First-principles data

monoclinic Sr2ScHfAs4 (P2/m) / r2SCAN+rVV10 (remark: metallic, and in good metals electrons carry most of the heat) / K/G: 1.86 / vl: 4.53 km s⁻¹ / transverse elastic wave velocity vt: 2.54 km s⁻¹ / average sound velocity: 2.82 km s⁻¹ / Debye temperature: 289 K / κ_min: 0.63 W/(m K)
C2H3CdCl2N3S (P21/c) / r2SCAN+rVV10 / K/G: 2.34 / vl: 3.40 km s⁻¹ / transverse elastic wave velocity vt: 1.77 km s⁻¹ / average sound velocity: 1.98 km s⁻¹ / Debye temperature: 243 K / κ_min: 0.66 W/(m K)
rhombohedral Ba3La3MgTe8 (R-3m) / r2SCAN+rVV10 (remark: metallic, and in good metals electrons carry most of the heat) / K/G: 2.01 / vl: 3.51 km s⁻¹ / transverse elastic wave velocity vt: 1.92 km s⁻¹ / average sound velocity: 2.14 km s⁻¹ / Debye temperature: 187 K / κ_min: 0.35 W/(m K)
trigonal BaMgAg2Zn2 (P-3m1) / r2SCAN (remark: metallic, and in good metals electrons carry most of the heat) / K/G: 2.55 / vl: 3.52 km s⁻¹ / transverse elastic wave velocity vt: 1.79 km s⁻¹ / average sound velocity: 2.00 km s⁻¹ / Debye temperature: 209 K / κ_min: 0.48 W/(m K)
Cu2C5NH4SCl (Pc) / r2SCAN / K/G: 2.57 / vl: 3.94 km s⁻¹ / transverse elastic wave velocity vt: 2.00 km s⁻¹ / average sound velocity: 2.24 km s⁻¹ / Debye temperature: 288 K / κ_min: 0.82 W/(m K)
monoclinic Y3ScS6 (P2_1/m) / r2SCAN / K/G: 2.02 / vl: 5.94 km s⁻¹ / transverse elastic wave velocity vt: 3.24 km s⁻¹ / average sound velocity: 3.62 km s⁻¹ / Debye temperature: 383 K / κ_min: 0.88 W/(m K)
tetragonal Y2MgNi4Ga3 (P-4m2) / r2SCAN (remark: metallic, and in good metals electrons carry most of the heat) / K/G: 3.52 / vl: 4.74 km s⁻¹ / transverse elastic wave velocity vt: 2.15 km s⁻¹ / average sound velocity: 2.43 km s⁻¹ / Debye temperature: 284 K / κ_min: 0.78 W/(m K)
hexagonal HoRh3Si2 (P6/mmm) / r2SCAN (remark: metallic, and in good metals electrons carry most of the heat) / K/G: 1.74 / vl: 6.06 km s⁻¹ / transverse elastic wave velocity vt: 3.45 km s⁻¹ / average sound velocity: 3.84 km s⁻¹ / Debye temperature: 456 K / κ_min: 1.1 W/(m K)
tetragonal SrPt4Au8 (I4/mmm) / r2SCAN (remark: metallic, and in good metals electrons carry most of the heat) / K/G: 4.23 / vl: 3.30 km s⁻¹ / transverse elastic wave velocity vt: 1.40 km s⁻¹ / average sound velocity: 1.58 km s⁻¹ / Debye temperature: 178 K / κ_min: 0.48 W/(m K)
monoclinic Nb2Se3 (C2/m) / r2SCAN (remark: metallic, and in good metals electrons carry most of the heat) / K/G: 1.62 / vl: 4.20 km s⁻¹ / transverse elastic wave velocity vt: 2.45 km s⁻¹ / average sound velocity: 2.71 km s⁻¹ / Debye temperature: 294 K / κ_min: 0.67 W/(m K); vs lab value: Nb2Se3 (monoclinic, Mo2S3 type, P21/m): Debye temperature = 223 K (single crystal, calorimetric, relaxation calorimetry)
Li2C6H4O8S2·2H2O (P-1) / r2SCAN+rVV10 / K/G: 2.03 / vl: 4.91 km s⁻¹ / transverse elastic wave velocity vt: 2.68 km s⁻¹ / average sound velocity: 2.99 km s⁻¹ / Debye temperature: 418 K / κ_min: 1.3 W/(m K)
Ta5Ni4As4 (I4/m) / r2SCAN (remark: metallic, and in good metals electrons carry most of the heat) / K/G: 2.37 / vl: 5.08 km s⁻¹ / transverse elastic wave velocity vt: 2.64 km s⁻¹ / average sound velocity: 2.96 km s⁻¹ / Debye temperature: 362 K / κ_min: 0.98 W/(m K)
monoclinic Bi2In4S9 (P2_1/m) / r2SCAN+rVV10 / K/G: 1.74 / vl: 3.50 km s⁻¹ / transverse elastic wave velocity vt: 2.00 km s⁻¹ / average sound velocity: 2.22 km s⁻¹ / Debye temperature: 231 K / κ_min: 0.51 W/(m K)
tetragonal BaGaAlS4 (P4/nbm) / r2SCAN+rVV10 / K/G: 1.77 / vl: 4.41 km s⁻¹ / transverse elastic wave velocity vt: 2.50 km s⁻¹ / average sound velocity: 2.78 km s⁻¹ / Debye temperature: 282 K / κ_min: 0.61 W/(m K)
Ni4PtZn (Cmmm) / r2SCAN (remark: metallic, and in good metals electrons carry most of the heat) / K/G: 2.44 / vl: 5.18 km s⁻¹ / transverse elastic wave velocity vt: 2.67 km s⁻¹ / average sound velocity: 2.99 km s⁻¹ / Debye temperature: 391 K / κ_min: 1.1 W/(m K)
C15 Laves phase CeRh2 / r2SCAN (remark: metallic, and in good metals electrons carry most of the heat) / K/G: 2.89 / vl: 4.48 km s⁻¹ / transverse elastic wave velocity vt: 2.18 km s⁻¹ / average sound velocity: 2.45 km s⁻¹ / Debye temperature: 278 K / κ_min: 0.72 W/(m K)